Formula & Symmetry & Case & Method & Remark & Result & experimental value \\
\hline
rhombohedral ordered InP0.8Sb0.2 & R3m & - & PET-OMat-S+D3(BJ) (machine-learned potential) & doubtful: the cell is unstable against strain in DFT & Hill shear modulus 24.95 GPa; VRH Young's modulus 65.24 GPa; elastic stiffness coefficient c11 94.12 GPa; elastic stiffness coefficient c12 38.91 GPa; elastic stiffness coefficient c13 33.87 GPa; elastic stiffness coefficient c33 107.5 GPa & - \\
hexagonal TiSiC2 & P6_3mc & - & PET-OMat-S (machine-learned potential) & - & E_form -0.08 eV per atom & - \\
trigonal Zr4Al2CN & P-3m1 & - & PBE & - & density of electronic states g(E) within roughly 0.4 eV on either side of the Fermi level 0.376 states/eV per atom & - \\
Ga2AlP2As & Cm & (010) surface, 7.8 Å film & PBEsol & - & E_vac − E_VBM 5.36 eV & - \\
2H-tungsten disulfide & P6_3/mmc & - & LDA (VWN) & - & hole conductivity effective mass (directional harmonic mean) 0.684 mₑ & WS2 (single layer, P63/mmc): hole mass = 0.4 m_e (monolayer, film, 110 K, ARPES) \\
monoclinic Pb3S2Se & P2/m & P(Se) defect, sublattice concentration 1/4 & PBEsol & - & calculated energy gap between occupied and unoccupied states 0.000 eV & - \\
SrAgSeF & P4/nmm & - & SevenNet-0 (machine-learned potential) & - & elastic stiffness coefficient c44 19.98 GPa; Poisson's ratio (Voigt–Reuss–Hill average) 0.328 & - \\
ScSbSe2Te & R3m & - & AM05 & doubtful: it includes the strain energy of another functional's geometry & E_form -0.89 eV per atom & - \\
wurtzite aluminum nitride & P6_3mc & - & MACE-MPA-0+D3(BJ) (machine-learned potential) & - & E_form -1.55 eV per atom & formation enthalpy = -318 kJ/mol (hexagonal, 298.15 K) \\
orthorhombic RbAlHf2SO5 & Pmmm & - & LDA & doubtful & hole conductivity effective mass (directional harmonic mean) 1.837 mₑ & - \\
3R-MoSSe & R3m & free-standing 2D crystal, layer count 2 & r2SCAN+rVV10 & doubtful & E_vac − E_VBM 5.96 eV & - \\
zinc-blende aluminum arsenide & - & - & MACE-MPA-0 (machine-learned potential) & - & E_form -0.49 eV per atom & formation enthalpy = -29 kcal/mol \\
cubic silver (Ag) & Fm-3m & Co(Ag) defect, sublattice concentration 1/27 & PBE & - & substitutional energy 1.34 eV & - \\
monoclinic Sn2Si5C5 & Cm & - & PET-OMat-S (machine-learned potential) & - & mean atomic volume 18.2 Å³ per atom & - \\
monoclinic Ga3Al2NP4 & Cm & neutral N(Al) defect (next to 4 P), 30 atoms per supercell, pure elements as reference & WC & doubtful: it includes the strain energy of another functional's geometry & formation energy 3.47 eV & - \\
monoclinic ordered Zr0.5Ti0.5O2(100) slab & C2/m & film thickness 5.1 Å & PBEsol & - & γ_surf 1.19 J/m2 & - \\
tetragonal FeCo2Ni intermetallic & P4/mmm & Cu(Fe) defect, 12.5% Cu doping & PBEsol & - & lattice parameter a 3.469 Å; cell parameter along the c axis 3.514 Å; mean dopant–neighbour distance over the 12 closest atoms 2.469 Å; per-atom volume change ΔV/V0 -0.016 % & - \\
hexagonal WSeTe & P6_3mc & free-standing 2D crystal, 1-layer & HSE06@PBE & doubtful & EA 3.52 eV & - \\
W2SSe3 & P3m1 & neutral Se-on-S antisite, 24-atom cell, from the pure elements & PBE+D3(BJ) & - & formation energy 0.56 eV & - \\
monoclinic rubidium trifluoromethoxide (RbCOF3) & P2_1/c & - & PBEsol & - & lattice parameter a 5.710 Å; b-axis lattice constant 7.410 Å; cell parameter along the c axis 8.959 Å; lattice parameter β (conventional cell) 91.35 degrees & - \\
monoclinic In6Al intermetallic & C2/m & (100) facet, film thickness 17.5 Å & PW91 & - & density of electronic states g(E) within roughly 0.2 eV on either side of the Fermi level 0.493 states/eV per atom & - \\
trigonal Al2NP & P3m1 & - & PBE & doubtful & Hill shear modulus 57.57 GPa; VRH Young's modulus 147.3 GPa; elastic stiffness coefficient c11 180.3 GPa; elastic stiffness coefficient c12 77.29 GPa; elastic stiffness coefficient c13 59.98 GPa; elastic stiffness coefficient c33 253.0 GPa & - \\
tetragonal bismuth oxyselenide (Bi2O2Se) & I4/mmm & - & PBE & - & mean atomic volume 19.7 Å³ per atom & volume = 18.49 Å³/atom (diffraction) \\
tetragonal TiNbW2Al12 intermetallic & I4/mmm & neutral Ti(W) defect, 32 atoms/cell & PBE & - & density of electronic states g(E) within roughly 0.4 eV on either side of the Fermi level 0.288 states/eV per atom & - \\
trigonal Ge2SbGaTe5 & P3m1 & neutral Ge(Sb) defect, 36 atoms/cell & LDA & - & density of electronic states g(E) within roughly 0.4 eV on either side of the Fermi level 0.373 states/eV per atom & - \\
orthorhombic ordered Ge0.5Si0.5O2(010) slab & Cmmm & film thickness 12.4 Å & LAK & - & E_vac − E_VBM 8.21 eV & - \\
monoclinic ordered ZrS0.5Se1.5 & Cm & free-standing 2D crystal, layer count 3 & revTPSS & - & hole conductivity effective mass (directional harmonic mean) 0.201 mₑ & - \\
orthorhombic yttrium orthoaluminate (YAlO3) & Imma & neutral Al(Y) defect, 40 atoms/cell & PBEsol & - & calculated widest DOS gap near the Fermi level EF 4.311 eV; calculated energy gap between occupied and unoccupied states 4.311 eV & - \\
CaBi2 & Cmcm & - & SevenNet-0 (machine-learned potential) & - & E_form -0.56 eV per atom & - \\
orthorhombic ordered Sn0.25Ge0.25Si0.5O2 & Imm2 & neutral V(Si) defect (site 1 of 2), 36 atoms/cell & PBEsol & - & mean radial displacement of the defect's first coordination shell (positive outward) 0.160 Å; maximum change in position of a host atom 0.334 Å & - \\
orthorhombic SnGeSi4 & Imm2 & - & LDA & doubtful: it includes the strain energy of another functional's geometry & E_form 0.10 eV per atom & - \\
diamond-cubic germanium & Fd-3m & P(Ge) defect, sublattice concentration 1/32 & PBEsol & - & lattice parameter a 5.688 Å; mean dopant–neighbour distance over the 4 closest atoms 2.428 Å; per-atom volume change ΔV/V0 0.021 % & - \\